DFT-r2SCAN predicts that lacunar spinel GaNb₄S₈ (at 4 GPa) has a lattice parameter along the a axis of 9.888 Å, a ρ of 4.794 g cm⁻³, a nearest-neighbor distance averaged over all atoms of 2.348 Å, a minimum first-shell distance around Ga of 2.268 Å, a longest Ga bond length in the first coordination shell of 2.268 Å and a dilatation ΔV/V of -4.061 %. Measurements on GaNb4S8 (F-43m) at ambient pressure find a = 9.987 Å (50 K, diffraction). non-SCC DFTB+LJ (tight binding) gives C₃₀H₂₀ in P1̄ a computed VBM–CBM gap of 1.9 eV. rMS-RPBEl predicts that Ca₂O₃Zn in P3̄m1 has a ΔEf of -2.2 eV per atom. HSE12 gives Mo in Fd-3m a computed VBM–CBM gap of 0.0 eV. In experiments on Mo (Im-3m), the band gap is 0 eV (a metal, no gap). vdW-DF2 gives CrRh2Te4 in C2/m (-3% biaxial strain in the (100) plane) an electronic density of states near the Fermi level (within about 0.2 eV) of 0.601 states/eV per atom, a spin polarisation of the electronic states near the Fermi level of -11.39 % and a maximum local spin moment of 2.774 Bohr magnetons. DFT-PBEsol predicts that HfN in P6₃/mmc (-2.25% [0001] uniaxial strain) has an average volume per atom of 11 Å^3/atom. Experimentally, unstrained HfN (Fm-3m) has a volume of 11.53 Å³/atom (diffraction). DFT-HSE06 predicts that AuCoCu₂In₂ in P4̄m2 has a ΔEf of 0.2 eV per atom. WC gives Bi₂Ir₂O₇ in Fd3̄m ((111) plane strained biaxially by +1.5%) a computed VBM–CBM gap of 0.0 eV. Measurements on unstrained Bi2Ir2O7 (Fd-3m) find a band gap of 0 eV (a metal, no gap). DFT-PBEsol gives Fe₃MnSi₄ in R3 a ΔEf of -0.6 eV per atom. SevenNet-l3i5 (machine-learned potential) predicts that Pd₅Si₂Y₂ in P4/mmm has an elastic constant C44 of 45.06 GPa, a ν_VRH of 0.364, a polycrystalline longitudinal elastic wave velocity vl of 4.746 km s⁻¹, a transverse sound velocity vt of the polycrystalline aggregate of 2.195 km s⁻¹ and a Debye temperature (elastic) of 282.8 K. DFT-r2SCAN gives Al₃Co₃Nb₂ in P4mm (+2.25% [110] uniaxial strain) (remark: doubtful) a longest Co bond length in the first coordination shell of 2.759 Å. HSE06+D3(BJ) predicts that C₄H₅N₃S in P1̄ (remark: doubtful) has a hole effective mass mh* harmonically averaged over directions of 3.696 m_0. WC gives ordered Cs₂Rb₂Zn₀.₅Hg₀.₅Bi₂ in C2/m (remark: doubtful) a hole effective mass mh* harmonically averaged over directions of 1.172 m_0. M06-SX predicts that Ag₂AsCuS₄ in C2 has a computed VBM–CBM gap of 1.6 eV. TPSS gives As₅GaSe₆Te₃ in P3m1 (remark: doubtful: the gap is so narrow that the bands may be crossed or inverted) a computed lowest direct band-gap energy E_dir of 0.572 eV. MS2 predicts that B₄C₄La in P6̄m2 ((0001) plane strained biaxially by -1.2%) has a computed VBM–CBM gap of 0.0 eV. DFT-PBEsol predicts that FeHf₅ in C2/m (+1.5% [001] uniaxial strain) has an average volume per atom of 19 Å^3/atom. DFT-HSE06 gives tetragonal SrZrO3 in I4/mcm an effective mass of electrons of 0.64 m_0. SevenNet-l3i5 (machine-learned potential) gives Co₄Sc₅Si in P4/mmm an elastic constant C44 of 22.13 GPa, a ν_VRH of 0.400, a polycrystalline longitudinal elastic wave velocity vl of 5.285 km s⁻¹, a transverse sound velocity vt of the polycrystalline aggregate of 2.155 km s⁻¹ and a Debye temperature (elastic) of 288.9 K. PBEsol+SOC gives CoPd₅Pt₂ in I4/mmm (magnetic moments reversed on every other (001) plane) a net spin moment of 0.0 μB per atom. DFT-r2SCAN gives Co₃FeSi₂ in C2/m (remark: doubtful: it includes the strain energy of another functional's geometry) a ΔEf of -0.4 eV per atom. DFT (LDA) predicts that C₃H₂₀Cl₂N₂O₅Pt in P1̄ (at 1 GPa) has a computed VBM–CBM gap of 1.9 eV. DFT-HSE06 gives Nb6InGa in Pm-3 (-1.2% uniaxial strain along [111]) a computed VBM–CBM gap of 0.0 eV. SevenNet-0 (machine-learned potential) gives AgFO₂Se in P2₁/m an average volume per atom of 18 Å^3/atom. r2SCAN+SOC gives Li₃O₄Pu in I4/mmm a maximum local spin moment of 3.232 Bohr magnetons and a maximum on-site orbital magnetic moment (absolute value) of 1.571 Bohr magnetons. DFT-r2SCAN predicts that Ti3Sn in Pm-3m (+1.6% biaxial strain in the (001) plane, other dimensions held) has an average Fermi velocity of 1.809 10⁵ m/s, an energy difference ΔE with respect to the unstrained lattice of 7.114 meV per atom and an average in-plane stress (σxx + σyy)/2 (tensile > 0) of 3.799 GPa. LAK gives Ag₂As₂Ba in I4/mmm (at 4 GPa) an electronic density of states near the Fermi level (within about 0.2 eV) of 0.302 states/eV per atom. rVV10 gives C4HN5 in P21/c (+0.5% uniaxial strain along [100]) an effective mass of electrons of 2.47 m_0. DFT-r2SCAN gives CrI₆Na₃ in P3̄1c a ρ of 3.995 g cm⁻³, a nearest-neighbor distance averaged over all atoms of 2.896 Å, a lattice parameter along the a axis of 7.816 Å, a lattice parameter c of 13.87 Å and an average first-shell bond length around the I site of 2.778 Å. DFT-r2SCAN gives CoPd₃ in R3̄m (at 10 GPa) an average volume per atom of 13 Å^3/atom. DFT-r2SCAN predicts that beta-quartz-type AlO₄P (ε_biax = +2% in the (0001) plane, all other strains zero) has a computed VBM–CBM gap of 6.1 eV. Measurements on unstrained AlO4P (phase not stated) find an optical gap of 8.1 eV. DFT-PBEsol predicts that Ge₂WZr₂ in P4/mbm has an average volume per atom of 17 Å^3/atom.